Compound, Space group, experiment, Method, Remark, Volume [Å3/atom]
Ni3AsS, Pmc21, -, PET-OMat-S (machine-learned potential), -, 14
wolframite indium orthoniobate, -, volume 11.96 Å³/atom (diffraction), OFR2, -, 12
TaV3Mn2Os2, I4mm, -, DFT-r2SCAN, -, 13
rhombohedral PbSnO3 (lead metastannate), "R3c, No. 161", PbSnO3 (Fd-3m): volume 15.39 Å³/atom (diffraction), DFT-r2SCAN, -, 14
Li2TlAsSe4, I-42m, -, DFT-r2SCAN, -, 26
orthorhombic copper metagermanate, "Pmma, No. 51", volume 11.95 Å³/atom (diffraction), r²SCAN+D3(BJ), -, 12
Pb2SnS2Se, P-3m1, -, SevenNet-l3i5 (machine-learned potential), -, 27
monoclinic Ca4Ru2CoIrSn8, "Cm, No. 8", -, DFT-r2SCAN, -, 22
orthorhombic Sr3Au6Zn3AlGa2, "F222, No. 22", -, DFT-r2SCAN, -, 22
orthorhombic La6AgIn5, "Cmmm, No. 65", -, DFT-r2SCAN, -, 31
α-vanadia, -, volume 12.65 Å³/atom (diffraction), DFT (LDA), doubtful: it relaxed to a cell whose proportions differ from the given one's by over 8%, 12
orthorhombic Rb2RhCo2S4, "Fmmm, No. 69", -, DFT-r2SCAN, -, 23
NiS, P42/mmc, NiS (R3m): volume 13.96 Å³/atom (diffraction), PET-OMat-S (machine-learned potential), -, 16
triclinic Al6B2N2AsP5, "P1, No. 1", -, DFT-r2SCAN, -, 16
RhAl, P213, -, PET-OMAD-S+D3(BJ) (machine-learned potential), -, 13
AgCdGaSe3, Cc, -, PET-OMat-S (machine-learned potential), -, 27
Ta2Ti2Cu3, P3m1, -, HSEsol, -, 14
monoclinic ordered Sr0.25Ca0.75O3, "C2, No. 5", -, DFT-PBEsol, -, 13
orthorhombic Ca2Cu3O5, "Cmmm, No. 65", -, DFT-r2SCAN, -, 12
Zn2PBr, I-42d, -, PBEsol+D3(BJ), -, 22
scheelite-type ScVO4, I41/a, "ScVO4 (I41/amd): volume 11.79 Å³/atom (296 K, diffraction)", DFT-PBEsol, -, 10
rhombohedral BaTl2S2, "R-3m, No. 166", -, rev-vdW-DF2, -, 31
trigonal Na9TaV2Te12, "P3m1, No. 156", -, DFT-PBEsol, -, 30
Sc4IrCuAuIn, P2/m, -, DFT-HSE06, -, 19